DFT results

According to rev-vdW-DF2, HfZrO4 [Pc] (remark: doubtful: it includes the strain energy of another functional's geometry) has a formation energy from the elements of -3.7 eV per atom.
According to PBE, PbSrNb2O6 [I-42m] has a formation energy from the elements of -2.4 eV per atom.
According to PBE, a sheet of Mo3WS8 has an EA of 4.2 eV.
In experiments on AlAs (zinc blende, F-43m), the smallest direct gap is 2.9 eV (photoresponse of surface barrier contact). At the AM05 level, wurtzite AlAs [P63mc] shows a theoretical Eg (direct) of 1.740 eV.
At the SevenNet-l3i5 (machine-learned potential) level, Sn5GeSi2 [Cm] shows a bulk modulus K of 48 GPa.
As measured, bulk BaGe3 (P63/mmc) has a band gap of 0 eV (a metal, no gap). At the PBE level, the BaGe3(10-11) surface [P63/mmc] (3.8 Å thick layer) shows a theoretical band gap of 0.5 eV.
At the PBE+D3(BJ) level, Si2CGe [P63mc] shows an electronic density of states near the Fermi level (within about 0.4 eV) of 0.198 states/eV per atom.
At the PBEsol level, the point defect Rh_Na[0] in O3-RhNaO2 [R-3m] (-3% biaxial strain in the (0001) plane, 28-atom supercell) shows an average displacement of first-nearest-neighbor atoms away from the defect site of -0.043 angstrom and a maximum change in position of a host atom of 0.076 angstrom.